Calculated properties

B20 manganese silicide (No. 198) by TPSS => volume 11.3 A^3/atom; vs experiment: volume = 11.82 Å³/atom (diffraction)
K2O (Pnma) by DFT-r2SCAN => hole conductivity effective mass (directional harmonic mean) 3.240 m_e
cubic BeTe (beryllium telluride) (No. 216) by CAM-B3LYP => theoretical min. direct gap 7.304 eV; vs experiment: smallest direct gap = 4.1 eV (298 K)
B4N2PAs (P3m1), +2.25% shear strain between [11-20] and [0001] by PET-MAD-S 1.6 (machine-learned potential) => elastic strain energy 1.864 meV atom⁻¹, shear stress τ 3.060 GPa